When the Al$_\text{Sn}$ defect in SnSb$_{4}$Se$_{7}$ (P2$_{1}$/m) (1 in 4) is calculated with BEEF-vdW, the calculated width of the largest electronic gap close to E$_{F}$ is 0.608 eV and the calculated ε(lowest unoccupied) − ε(highest occupied) is 0.000 eV. When HgTl2SnI4 (C2/m) is calculated with r²SCAN, the E$_{f}$ is -0.68 eV per atom. When K$_{4}$PtP$_{2}$ (R-3m) is calculated with r²SCAN+SOC, the DOS within ~0.4 eV of E$_{F}$ is 0.628 states/eV per atom. We ran GGA-PBEsol on NaMgSO$_{4}$F (C2/c) and found that its onset of the high-absorption region (α ≥ 10/μm) is 7.645 eV, its reflectivity at 589 nm is 5.339 %, its refractive index n (λ = 589 nm) is 1.601, its extinction coefficient k at 589 nm is 0.000, its refractive index n (λ = 193 nm) is 1.813 and its extinction coefficient k at 193 nm is 0.004. When the neutral V$_\text{N}$ defect (next to 3 Ge and 1 Hf) in HfGe$_{5}$N$_{8}$ (R-3m) (28-atom cell) is calculated with GGA-PBEsol, the calculated width of the largest electronic gap close to E$_{F}$ is 0.994 eV and the calculated ε(lowest unoccupied) − ε(highest occupied) is 0.000 eV. When D023 MgAg$_{3}$ is calculated with GGA-PBEsol, the atomic volume is 16.9 Å³ per atom. Experimentally, MgAg3 (Pm-3m) has a volume of 17.34 Å³/atom (diffraction). We ran r²SCAN+SOC on the (100) surface of Au3In4Sn2 (I-4m2) (7.0 Å film) (remark: doubtful: the cell's symmetry or starting geometry may have kept it from a lower structure) and found that its work function φ is 4.35 eV. We ran r²SCAN on the (001) surface of MoAl4 (I4/m) (10.5 Å film) and found that its work function φ is 4.47 eV. When the Mg$_\text{Ti}$ defect in C54 titanium disilicide (12.5% Mg) is calculated with GGA-PBEsol, the DOS within ~0.4 eV of E$_{F}$ is 0.372 states/eV per atom. When the Sc$_\text{Ti}$ defect in Cu3Au-type TiPt$_{3}$ (1 in 8) is calculated with r²SCAN (remark: doubtful), the energy of substitution is -1.27 eV. When CrCo$_{5}$Al$_{4}$ (P4/mmm) is calculated with HSEsol, the DOS within ~0.2 eV of E$_{F}$ is 0.209 states/eV per atom, the spin polarisation of the electronic states near the Fermi level is 28.07 % and the maximum local spin moment is 1.669 μB. When LaCe$_{2}$In$_{2}$ (Imm2) is calculated with PET-OMat-S (machine-learned potential), the isotropic shear modulus μ (Hill approximation) is 19.22 GPa, the Hill Young's modulus E$_{H}$ is 50.63 GPa, the maximum phonon frequency at Γ (simulation cell) is 149.3 cm⁻¹, the VRH Poisson's ratio is 0.317, the longitudinal sound speed in the polycrystalline material is 3.184 km s⁻¹ and the v$_{t}$ (polycrystal) is 1.648 km s⁻¹. When Sc$_{2}$RhZn (Fm-3m) is calculated with r²SCAN, the E$_{f}$ is -0.72 eV per atom. When the Mo$_\text{Fe}$ defect in FeAl$_{3}$Si$_{2}$ (Pbcn) (1 in 4) is calculated with HSE (remark: doubtful: it includes the strain energy of another functional's geometry), the energy of substitution is -0.02 eV. We ran WC on a (11-20) thin film of Ga$_{4}$BP$_{4}$Sb (about 8 Å thick (on the ordered crystal's own axes), with As for the outermost P) and found that its calculated energy band gap is 0.49 eV. We ran HSEsol+SOC on BaRa$_{3}$Te$_{4}$ (Pm-3m) and found that its hole conductivity effective mass (directional harmonic mean) is 0.327 m_e, its isotropic shear modulus μ (Hill approximation) is 17.07 GPa, its Hill Young's modulus E$_{H}$ is 43.36 GPa, its maximum phonon frequency at Γ (simulation cell) is 94.44 cm⁻¹, its mixing energy relative to RaTe and BaTe in the Fm-3m structure is 4.757 meV/atom and its VRH Poisson's ratio is 0.270. We ran B3LYP on VTe$_{2}$H (R3m) and found that its calculated width of the largest electronic gap close to E$_{F}$ is 1.708 eV and its calculated ε(lowest unoccupied) − ε(highest occupied) is 1.708 eV. When AuCu$_{2}$In$_{4}$ (C2/m) is calculated with r²SCAN+SOC, the E$_{f}$ is -0.13 eV per atom. When the (010) surface plane of VPd$_{11}$ (Cmmm) (5.8 Å film) is calculated with GGA-PBEsol, the work function φ is 5.04 eV. We ran PET-MAD-S 1.6 (machine-learned potential) on CuAg$_{3}$In$_{4}$Te$_{8}$ (R3m) and found that its E$_{f}$ is -0.33 eV per atom. When the P$_\text{O}$ defect (next to 1 Ge and 1 Hf) in Sr$_{3}$HfGe$_{2}$O$_{9}$ (P-3m1) (1 in 27) is calculated with HSE, the a is 5.622 angstrom, the unit cell dimension c is 6.919 angstrom, the mean dopant–neighbour distance over the 2 closest atoms is 2.331 angstrom and the ΔV$_{atom}$/V$_{atom}$ is 5.867 %. We ran HSE on the (11-20) surface plane of MgPb$_{2}$S$_{2}$Se (P3m1) (4.1 Å film) and found that its EA is 2.55 eV. We ran evGW0@PBEsol on the neutral Te$_\text{Se}$ defect (site 1 of 3) in ordered WSe$_{1.5}$Te$_{0.5}$ (P-6m2) (36-atom cell) and found that its calculated width of the largest electronic gap close to E$_{F}$ is 1.132 eV and its calculated ε(lowest unoccupied) − ε(highest occupied) is 1.132 eV. We ran r²SCAN on the (110) surface plane of FeNiCu$_{2}$ (P4mm) (3.5 Å film) and found that its surface energy is 2.01 J/m^2.